r2SCAN-L run on AgPdY₂ (space group Fm-3m, cubic), in the Sc₂PdAg lattice finished: density of states N(E) averaged over approximately EF ± 0.2 eV = 0.702 states/eV per atom, average Fermi velocity = 5.090 10⁵ m/s
HSE06 run on Cd₄SSe₂Te (space group P4/mmm, tetragonal), 4.5 GPa finished: density of states N(E) averaged over approximately EF ± 0.2 eV = 0.059 states/eV per atom
MS-PBEl run on ZnMnSc₆N₂ (space group R32, rhombohedral) finished: density of states N(E) averaged over approximately EF ± 0.2 eV = 0.732 states/eV per atom, spin polarization around the Fermi energy = -28.42 %, largest single-site spin moment (m_max) = 4.053 μB
r2SCAN run on PdIr₃Sc₂Si₄ (space group P-4m2, tetragonal), in the La₂Ir₃PdSi₄ lattice finished: density of states N(E) averaged over approximately EF ± 0.2 eV = 0.508 states/eV per atom, GH = 27.20 GPa, Young's modulus E in the Hill approximation = 74.74 GPa, c11 = 148.1 GPa, c12 = 47.01 GPa, c13 = 87.08 GPa
LAK run on L10 NiCo (space group P4/mmm, tetragonal), starting from the P4/mmm structure finished: density of states N(E) averaged over approximately EF ± 0.2 eV = 0.606 states/eV per atom, average Fermi velocity = 4.921 10⁵ m/s, spin polarization around the Fermi energy = -60.88 %, largest single-site spin moment (m_max) = 1.985 μB [measured: NiCo (alloy, Fm-3m): ordered moment 1.8 μB (for Co, neutron diffuse scattering)]
PBEsol+SOC run on AlTiMg₂ (space group P4/mmm, tetragonal) finished: density of states N(E) averaged over approximately EF ± 0.2 eV = 0.588 states/eV per atom, average Fermi velocity = 3.717 10⁵ m/s
r2SCAN run on NbTe (space group P63/mmc) finished: density of states N(E) averaged over approximately EF ± 0.2 eV = 0.675 states/eV per atom, average Fermi velocity = 4.605 10⁵ m/s, GH = 70.69 GPa, Young's modulus E in the Hill approximation = 177.9 GPa, c11 = 166.6 GPa, c12 = 74.27 GPa
TM run on HfCu₂P₂ (space group P-3m1, trigonal), -1.5% biaxial strain in (0001), no Poisson relaxation finished: density of states N(E) averaged over approximately EF ± 0.2 eV = 0.128 states/eV per atom, strain energy = 9.100 meV per atom, mean in-plane stress (negative in compression) = -5.957 GPa
BEEF-vdW run on Eu₂PBr (space group R-3m, rhombohedral) (remark: doubtful: the average over energy may be far from the value at the Fermi level itself, and can even change the other way) finished: density of states N(E) averaged over approximately EF ± 0.2 eV = 1.705 states/eV per atom
v2-sregTM run on Pt₃ZnMgSi (space group R3m, rhombohedral) (remark: doubtful) finished: density of states N(E) averaged over approximately EF ± 0.2 eV = 0.187 states/eV per atom
HSE06 run on PdMo₅TiTa (space group Immm, orthorhombic) finished: density of states N(E) averaged over approximately EF ± 0.2 eV = 0.726 states/eV per atom
PBEsol run on NaCl-type gallium monotelluride, under uniaxial strain of +0.75% in the [001] direction finished: density of states N(E) averaged over approximately EF ± 0.2 eV = 0.391 states/eV per atom, average Fermi velocity = 11.63 10⁵ m/s, strain energy = 0.206 meV per atom, applied uniaxial stress (σ > 0 for tension) = 0.498 GPa
PBEsol run on ZnRh₄Zr₂Y (space group R-3m, rhombohedral) finished: density of states N(E) averaged over approximately EF ± 0.2 eV = 0.711 states/eV per atom
PBEsol run on CdCaSr₄ (space group P4/mmm, tetragonal) finished: density of states N(E) averaged over approximately EF ± 0.2 eV = 1.202 states/eV per atom, GH = 8.14 GPa, Young's modulus E in the Hill approximation = 20.92 GPa, c11 = 29.84 GPa, c12 = 6.86 GPa, c13 = 13.98 GPa
r2SCAN run on CuPtBa₂ (space group R3m, rhombohedral), under biaxial strain of -2.25% in the (0001) plane finished: density of states N(E) averaged over approximately EF ± 0.2 eV = 0.909 states/eV per atom, average Fermi velocity = 3.133 10⁵ m/s, strain energy = 9.631 meV per atom, mean in-plane stress (negative in compression) = -1.835 GPa
optB86b-vdW run on MoNb₇ (space group I4/mmm, tetragonal) finished: density of states N(E) averaged over approximately EF ± 0.2 eV = 1.329 states/eV per atom
rMS-RPBEl run on WHfSe₂Te₂ (space group P3m1, trigonal), 1.5 GPa finished: density of states N(E) averaged over approximately EF ± 0.2 eV = 0.287 states/eV per atom
PBEsol run on Ni₃Co₃Mo₂ (space group P-6m2, hexagonal) finished: density of states N(E) averaged over approximately EF ± 0.2 eV = 0.944 states/eV per atom
BLYP run on TaCrW2C3 (space group R3m) finished: density of states N(E) averaged over approximately EF ± 0.2 eV = 0.559 states/eV per atom
PBEsol run on FeCoB2 (space group Amm2), +2% biaxial strain in the (100) plane finished: density of states N(E) averaged over approximately EF ± 0.2 eV = 0.649 states/eV per atom, average Fermi velocity = 2.113 10⁵ m/s, spin polarization around the Fermi energy = -30.94 %, mean in-plane stress (negative in compression) = 7.762 GPa
PBEsol run on NbTaB₃ (space group Amm2, orthorhombic), +1.5% [010] uniaxial strain, lateral dimensions fixed finished: density of states N(E) averaged over approximately EF ± 0.2 eV = 0.266 states/eV per atom, strain energy = 2.989 meV per atom, applied uniaxial stress (σ > 0 for tension) = 7.292 GPa
PBEsol run on Ga₂Y₂Ge₂N (space group I4/mmm, tetragonal) finished: density of states N(E) averaged over approximately EF ± 0.2 eV = 0.404 states/eV per atom
WC run on Nb₂TiGe (space group Cmcm, orthorhombic) finished: density of states N(E) averaged over approximately EF ± 0.2 eV = 0.778 states/eV per atom
LAK run on PbSiGe₂ (space group Pmm2, orthorhombic), under biaxial strain of -1.5% in the (001) plane finished: density of states N(E) averaged over approximately EF ± 0.2 eV = 0.049 states/eV per atom
r2SCAN+rVV10 run on Ni2CuSn (space group Fm-3m), +3% shear strain between [110] and [001] finished: density of states N(E) averaged over approximately EF ± 0.2 eV = 0.513 states/eV per atom, average Fermi velocity = 6.476 10⁵ m/s, strain energy = 3.649 meV per atom, shear stress τ = 3.076 GPa
PBEsol run on CrRh4 (space group I4/m) finished: density of states N(E) averaged over approximately EF ± 0.2 eV = 1.113 states/eV per atom, spin polarization around the Fermi energy = 11.30 %, largest single-site spin moment (m_max) = 1.563 μB
r2SCAN run on InAgAuCu (space group Pmm2, orthorhombic) finished: density of states N(E) averaged over approximately EF ± 0.2 eV = 0.303 states/eV per atom
optPBE-vdW run on ZrNbSnS6 (space group P3m1) finished: density of states N(E) averaged over approximately EF ± 0.2 eV = 0.309 states/eV per atom
r2SCAN run on PSe₂ (space group R-3m, rhombohedral) finished: density of states N(E) averaged over approximately EF ± 0.2 eV = 0.437 states/eV per atom
PBEsol run on MoPt4 (space group I4/mmm) finished: density of states N(E) averaged over approximately EF ± 0.2 eV = 1.019 states/eV per atom
BEEF-vdW run on Y2ZnIn (space group Imm2) finished: density of states N(E) averaged over approximately EF ± 0.2 eV = 0.897 states/eV per atom, average Fermi velocity = 2.666 10⁵ m/s, ΔE (vs. P4/mmm phase) = 102.7 meV per atom
PBEsol run on AgNi₂Sc₃ (space group P4/mmm, tetragonal) finished: density of states N(E) averaged over approximately EF ± 0.2 eV = 0.717 states/eV per atom, GH = 41.85 GPa, Young's modulus E in the Hill approximation = 111.2 GPa, c11 = 157.1 GPa, c12 = 85.35 GPa, c13 = 82.56 GPa